Simulation summary

- brannerite-type CdV2O6 (C2/m, #12), (010) in-plane biaxial strain of +2%: revPBE harmonic mean of the directional hole effective masses 1.222 m_0
- NaLiS2 (P63/mmc), +1.6% uniaxial strain along [1-100]: DFT (PBEsol) harmonic mean of the directional hole effective masses 0.680 m_0, elastic strain energy 0.603 meV/atom, uniaxial tensile stress (negative in compression) 0.684 GPa
- Sc2InAlO6 (R3): DFT (PBEsol) harmonic mean of the directional hole effective masses 1.628 m_0, VRH shear modulus G 81.71 GPa, E_Hill 214.4 GPa, elastic constant C11 327.3 GPa, elastic constant C12 164.6 GPa
- tetragonal KBaI3 (P4/mbm, #127): r2SCAN meta-GGA (remark: doubtful) harmonic mean of the directional hole effective masses 1.416 m_0
- antifluorite Rb2Te (Fm-3m): rev-vdW-DF2 (remark: doubtful) harmonic mean of the directional hole effective masses 2.188 m_0
- SiC (P-6m2): r2SCAN+rVV10 (remark: doubtful) harmonic mean of the directional hole effective masses 0.753 m_0 [experiment: SiC (4H, P63mc): hole mass = 1 m_e (300 K)]
- cubic Pb2AlBiO6 (Fm-3m, #225), at 12 gigapascals: revPBE harmonic mean of the directional hole effective masses 0.555 m_0
- cubic RbPbI3 (Pm-3m): WC harmonic mean of the directional hole effective masses 0.132 m_0
- hexagonal B2NP (P-6m2, #187), at 3 gigapascals: vdW-DF harmonic mean of the directional hole effective masses 0.147 m_0
- CuCrS2 (R-3m), -1% uniaxial strain along [0001]: DFT (PBEsol) harmonic mean of the directional hole effective masses 0.504 m_0, largest single-site spin moment (m_max) 2.816 μ_B, elastic strain energy 1.287 meV/atom, uniaxial tensile stress (negative in compression) -2.302 GPa [experiment: unstrained CuCrS2 (R3m): ordered moment = 2.37 μB (for Cr, by neutron diffraction)]
- orthorhombic LuNbO4 (Cmmm, #65): DFT (PBE) harmonic mean of the directional hole effective masses 3.674 m_0
- hexagonal BiNbC2 (P63mc, #186), at 2 gigapascals: PBE+D3(BJ) (remark: doubtful: the gap is so narrow that the bands may be inverted) harmonic mean of the directional hole effective masses 0.302 m_0
- monoclinic ordered MoS0.25Se1.75 (Cm, #8), ε = +1.6% along [010], all other strain components zero: GFN1-xTB (tight binding) (remark: doubtful: it relaxed to a cell whose proportions differ from the given one's by over 8%) harmonic mean of the directional hole effective masses 1.248 m_0, elastic strain energy 1.980 meV/atom, uniaxial tensile stress (negative in compression) 1.940 GPa
- rhombohedral Ge2Bi2STe4 (R3m, #160): vdW-DF-C09 harmonic mean of the directional hole effective masses 0.731 m_0
- monoclinic ordered Hf0.25Ti0.75O2 (Cm, #8), (100) in-plane biaxial strain of -1.5%: GFN1-xTB (tight binding) (remark: doubtful) harmonic mean of the directional hole effective masses 3.626 m_0
- orthorhombic Cd2Zn3SeTe4 (Imm2, #44): DFT-LDA harmonic mean of the directional hole effective masses 0.163 m_0